Simulation summary

1. Ba2LuHfHO5 in Cmcm, pH: 7: a Pourbaix diagram (r2SCAN, with tabulated energies of ions and oxides) driving force to decompose in water at pH 7 and 1.23 V 0.72 eV per atom, share of its atoms other than O and H that dissolve or leave as gas at pH 7 and 1.23 V 75 %, volume of the solids with oxygen that it turns into at pH 7 and 1.23 V, over its own 0.2